With GW (G0W0 from PBE), we obtain for ordered Sc0.5Al0.5N (P-4m2) a calculated band gap of 3.15 eV.
Calculations on As2BGa (P-4m2) (-2% biaxial strain parallel to (001)) with DFT (LDA) yield a calculated band gap of 0.00 eV.
With BLYP+SOC, we obtain for TiCu (P4/nmm) (on the lattice of TiAu) a calculated band gap of 0.00 eV.
With DFT (r2SCAN), we obtain for Al2Ga2Sr (P-3m1) a density of states N(E) averaged over approximately E_F ± 0.2 eV of 0.456 states/eV per atom, a polarization-averaged intraband plasma energy of 4.757 eV, an in-plane Drude plasma frequency of 5.133 eV, a Drude ħω_p (c-axis component) of 3.898 eV, an orientation-averaged ρλ product of 15.28 10⁻¹⁶ Ω m² and a ρ_0λ within the basal plane of 13.26 10⁻¹⁶ Ω m².
Calculations on indium(I) iodide (InI) (Cmcm) (at 3 gigapascals) with DFT (LDA) yield a V/N of 30.0 Å³ per atom. When InI (Cmcm) at ambient pressure is measured, the volume is 37.20 Å³/atom (diffraction).
Calculations on ordered TaGe0.5Si1.5 (P4mm) with DFT (r2SCAN) yield a formation enthalpy of -0.30 eV per atom.
Calculations on ordered Sc0.25Ga0.25Al0.5N (P4mm) with SevenNet-l3i5+D3(BJ) (machine-learned potential) yield a V/N of 9.4 Å³ per atom.
Calculations on hcp zinc (P63/mmc) with rSCAN (remark: doubtful) yield an average band velocity magnitude at E_F of 14.30 10⁵ m/s.
With rev-vdW-DF2, we obtain for boron nitride (BN) (P-6m2) (-3% biaxial strain parallel to (0001)) a lattice parameter a of 2.437 Å, a theoretical density of 2.462 g/cm³, a ⟨d_NN⟩ of 1.407 Å, a minimum first-shell distance around N of 1.407 Å, a longest center-to-vertex distance in the N coordination polyhedron of 1.407 Å and a (0001) out-of-plane strain of -0.113 %. Measurements on unstrained BN (phase not stated) find a density of 2.27 g/cm³ (ceramic). Measurements on unstrained BN (α, hexagonal, P-6m2) find a = 2.504, c = 6.661 Å.
With PET-OMAD-S (machine-learned potential), we obtain for Ni2Si2Zr (I4/mmm) a V/N of 13.4 Å³ per atom. When it is measured, the volume is 13.61 Å³/atom (diffraction).
With revPBE, we obtain for AlB2N3 (I-4m2) (-0.8% biaxial strain parallel to (001)) a V/N of 7.4 Å³ per atom.
With DFT (PBEsol), we obtain for FeB-type titanium monosilicide a V/N of 14.5 Å³ per atom.
Calculations on CNbPV (R3m) with MACE-MPA-0 (machine-learned potential) yield a Voigt–Reuss–Hill shear modulus of 75.81 GPa, a modulus of elasticity (Hill average) of 199.9 GPa, a C11 of 321.4 GPa, a C12 of 114.2 GPa, a C13 of 137.1 GPa and a C33 of 243.0 GPa.
Calculations on chalcopyrite Ga0.5Al0.5N with DFT (LDA) yield a calculated min. direct gap of 3.078 eV.
Calculations on L12 lanthanum tristannide with DFT (LDA) yield a calculated band gap of 0.00 eV. Experiment gives LaSn3 (Pm-3m) a band gap of 0 eV (a metal, no gap).
Calculations on magnesium aluminum oxide spinel (Fd-3m) (-1.5% biaxial strain parallel to (001)) with rigid-ion Morse (force field) yield an energy relative to the unstrained structure of 2.832 meV atom⁻¹ and a mean in-plane stress σ_∥ (positive = tensile) of -3.294 GPa.
Calculations on rock-salt hafnium mononitride with DFT (r2SCAN) yield a V/N of 11.6 Å³ per atom. In experiments on it, the volume is 11.53 Å³/atom (diffraction).
Calculations on C3HfVW (P3m1) with DFT (PBEsol) yield a lowest zone-center optical phonon frequency (negative if imaginary) of 101.4 cm^-1.
Calculations on sulvanite-type copper niobium selenide with PET-OMAD-S (machine-learned potential) yield a longitudinal sound velocity v_l (polycrystalline) of 3.414 km/s, a transverse wave speed c_T in a polycrystalline solid of 1.968 km/s and a Debye temperature (elastic) of 232.8 K.
With DFT (PBEsol), we obtain for rock-salt HfC (Fm-3m) a resistivity ρ at 300 K of 13.4 micro-ohm cm. Experimentally, it has a resistivity of 45 μΩ cm (rock salt).
With DFT (PBEsol), we obtain for titanium mononitride (TiN) ([111] axis strained uniaxially by +2%) a V/N of 9.4 Å³ per atom. Measurements on unstrained TiN (Fm-3m) find a volume of 9.51 Å³/atom (diffraction).
Calculations on B6LuZr2 (R-3m) with DFT (PBEsol) yield a theoretical density of 7.551 g/cm³, a ⟨d_NN⟩ of 2.067 Å, a lattice parameter a of 5.497 Å, a lattice constant c of 10.64 Å, an average nearest-neighbor distance around Lu (CN = 12) of 2.553 Å and an average nearest-neighbor distance around Zr (CN = 12) of 2.549 Å.
Calculations on ScGaAlN3 (I4mm) with WC yield a calculated band gap of 0.76 eV.
With PBEsol on HSE06 bands + spin-orbit coupling, we obtain for gallium antimonide (GaSb) ([001] axis strained uniaxially by -2%) an isotropically averaged electron mobility μ_e at 300 K of 22340 cm²/(V s), an electron mobility along the stress direction at 300 K of 23960 cm²/(V s), a μ_n (⊥ stress, avg., 300 K) of 21530 cm²/(V s), a μ_h (300 K, directional average) of 2429 cm²/(V s), a hole mobility along the stress direction at 300 K of 3792 cm²/(V s) and an average hole mobility perpendicular to the stress at 300 K of 1747 cm²/(V s). In experiments on unstrained GaSb (cubic, F-43m), the electron mobility is 4000 cm²/(V s) (300 K). In experiments on unstrained GaSb (zincblende, F-43m), the hole mobility is 680 cm²/(V s) (300 K, drift mobility).
Calculations on rock-salt BaS (Fm-3m) with DFT (r2SCAN) yield a directionally averaged hole effective mass (harmonic mean) of 0.624 m_0.
Calculations on ordered GeS0.5Te0.5 (R3m) with DFT (LDA) yield a V/N of 22.3 Å³ per atom.
With DFT (PBEsol), we obtain for Mg2N2Sr (P-3m1) ([11-20] axis strained uniaxially by -1.6%) a V/N of 14.1 Å³ per atom.
With HSE06@PBE, we obtain for vacancy-ordered double perovskite rubidium hexachloroplatinate(IV) (Fm-3m) a calculated band gap of 3.23 eV.
With PET-OMAD-S (machine-learned potential), we obtain for ordered CdSe0.75S0.25 (Cm) a V/N of 27.3 Å³ per atom.
Calculations on WV2 (Fd-3m) with DFT (r2SCAN) yield a lowest zone-center optical phonon frequency (negative if imaginary) of 151.8 cm^-1, a dimensionless electron–phonon coupling λ_el-ph of 0.316 and an electron mean free path at 300 K of 9.376 nm.
Calculations on NbTiMo2 (Cmmm) with DFT (r2SCAN) yield an incompressibility of 202 GPa.
Calculations on vacancy-ordered double perovskite cesium tin(IV) chloride with PBEsol+D3(BJ) yield a calculated min. direct gap of 2.436 eV. In experiments on Cs2SnCl6 (Fm-3m), the band gap is 3.9 eV (vacancy-ordered double perovskite).